At the DFT-PBE level, monoclinic Sn3GeSi2N8 in Pm, No. 6 shows a mean distance from Sn to its 4 nearest neighbours of 2.033 Å.
At the DFT (LDA) level, Li2TiF6 in P42/mnm shows a volume of 10.0 Å³/atom. Experimentally, it has a volume of 10.64 Å³/atom (diffraction).
According to DFT-PBEsol, tetragonal NiCoSi4(100) in P4/nmm, No. 129 (film 3.8 angstroms in thickness) has a density of states within about 0.2 eV of the Fermi level of 0.518 states/eV per atom.
At the AM05 level, zinc-blende boron phosphide shows a volume of 11.8 Å³/atom. In the lab, BP (F-43m) shows a volume of 11.77 Å³/atom (diffraction).
At the revPBE level, tetragonal HfSnO4(110) in I41md, No. 109 (film 9.7 angstroms in thickness) (remark: doubtful: it includes the strain energy of another functional's geometry) shows a surface energy of 1.03 J/m2.
At the DFT-PBE level, trigonal ZnMg2STe2(11-20) in P3m1, No. 156 (film 6.5 angstroms in thickness) shows a surface energy of 0.21 J/m2.
According to DFT-PBE, a (111) film of ScPt3 (about 9 Å thick) has a density of states within about 0.2 eV of the Fermi level of 0.969 states/eV per atom.
According to PET-MAD-S 1.6 (machine-learned potential), the Se_{As} defect (site 1 of 5) in rhombohedral ordered Ga0.6Al0.4As in R3m, No. 160 (substitution level 1/20) has a substitution energy of -0.24 eV.